Simulation summary

crystal  symmetry  system  functional  remark  result  lab value
double perovskite Ba2O6ScTa  No. 225  -  DFT-r2SCAN  without LO-TO splitting  highest zone-center phonon 813 cm-1  -
Cu2SnTe3  No. 44  (010) plane strained biaxially by +2%  DFT-r2SCAN  -  density of states within about 0.2 eV of the Fermi level 0.121 states/eV per atom; energy relative to the unstrained cell 6.870 meV/atom; mean in-plane stress, positive in tension 1.864 GPa  -
AgBr3Pb  No. 6  +2.4% (001) biaxial strain, out-of-plane dimension fixed  DFT-r2SCAN  without LO-TO splitting  highest zone-center phonon 145 cm-1  -
As2BaGeO8  No. 12  (001) plane strained biaxially by -1%  PET-MAD-S 1.6 (machine-learned potential)  -  energy relative to the unstrained cell 1.731 meV/atom; mean in-plane stress, positive in tension -1.990 GPa  -
FGeLaN2  No. 63  -2.4% uniaxial strain parallel to [100]  DFT-HSE06  without LO-TO splitting  highest zone-center phonon 996 cm-1  -
CdI2-type I2V  -  +3% uniaxial strain parallel to [1-100]  DD-RSH-CAM  -  magnetic moment 1.0 μB/atom  -
CoGeIrMn  No. 216  at 3 GPa  SCAN  -  density of states within about 0.2 eV of the Fermi level 0.248 states/eV per atom; mean Fermi velocity 5.935 10⁵ m/s; spin polarisation near the Fermi level 91.15 %; largest spin moment on one atom 3.462 μB  -
KRb3Se2  No. 115  -  WC  -  volume 41 Å³/atom  -
Co3Hf  No. 221  -  PBEsol+DMFT  -  largest lasting moment of a d shell in the paramagnet 0.417 μB; largest instantaneous moment of a d shell 1.478 μB; mass enhancement of the quasiparticles 1.778  -
SrCaNi2C2  Fmmm  -  DFT-HSE06  -  computed band gap 0.0 eV  -
Cd3BeSeTe3  R3m  -  optB86b-vdW  doubtful: it includes the strain energy of another functional's geometry  formation energy -0.4 eV/atom  -
Hg2SeTe3Zn2  No. 156  (10-10) plane strained biaxially by -2.4%  DFT-r2SCAN  without LO-TO splitting  highest zone-center phonon 194 cm-1  -
Cd3Zn2Te5  I-4m2  -  DD-RSH-CAM  -  computed smallest direct gap 1.990 eV  Zn0.40Cd0.60Te (alloy, F-43m): band gap 1.84 eV (film, 4.5 K, exciton photoluminescence plus binding energy)
Cd3Ge3S2Se2Te2  No. 8  -  DFT-r2SCAN  -  volume 24 Å³/atom  -
Ca4S3Se  No. 221  -  DFT-r2SCAN  -  formation energy -2.4 eV/atom  -
Ga3AlN2Sb2  R3m  -  HSE12s+SOC  -  computed band gap 0.0 eV  -
CrB-type AlHf  -  -  DFT-HSE06  -  computed band gap 0.0 eV  -
GeSi  No. 186  (10-10) plane strained biaxially by -0.5%  DFT-r2SCAN  -  volume 21 Å³/atom  -
spinel CdIn2O4  No. 227  -  DFT-HSE06  -  computed band gap 2.5 eV  -
L12 Ni3Sn  Pm-3m  +3% biaxial strain in the (001) plane  HSE12  -  lowest optical phonon at the zone centre (negative if imaginary) 121.4 cm⁻¹  -
Mg3O4Zn  No. 25  -  DFT-HSE06  -  computed smallest direct gap 4.554 eV  -
FeRbS2  No. 15  -  GAM  -  volume 28 Å³/atom  -
Co3CuAl2  P4mm  -  PBEsol+DMFT  -  largest lasting moment of a d shell in the paramagnet 0.644 μB; largest instantaneous moment of a d shell 1.500 μB; mass enhancement of the quasiparticles 2.014  -
Ga2P4SiZn  No. 121  -  DFT-HSE06  without LO-TO splitting  highest zone-center phonon 483 cm-1  -
β-Al2TiO5  Cmcm  +1.5% biaxial strain in the (100) plane  DFT-r2SCAN  without LO-TO splitting  highest zone-center phonon 871 cm-1  -
Al4As3In2P3  No. 156  +2% (0001) biaxial strain, out-of-plane dimension fixed  DFT-HSE06  -  computed band gap 1.6 eV  -
AuBaCuZn  No. 160  -  DFT-HSE06  -  density of states within about 0.2 eV of the Fermi level 0.429 states/eV per atom; mean Fermi velocity 7.059 10⁵ m/s  -
CsK3Au2Bi2  Pm  -  TASK  -  electron effective mass 0.42 m_e  -
C2RhY  No. 38  -1% uniaxial strain parallel to [010]  OFR2  -  density of states within about 0.2 eV of the Fermi level 0.200 states/eV per atom; energy relative to the unstrained cell 0.923 meV/atom; uniaxial stress, positive in tension -2.138 GPa  -
CNbW  No. 164  -  r2SCAN+SOC  -  formation energy -0.3 eV/atom  -
Ag2Cl6Zr  No. 148  +2% (0001) biaxial strain, out-of-plane dimension fixed  rVV10  -  computed band gap 2.5 eV  -
AlB2-type B2V  -  +1.5% [0001]/[1-100] shear strain  DFT-HSE06  -  computed band gap 0.0 eV  unstrained B2V (P6/mmm): band gap 0 eV (a metal, no gap)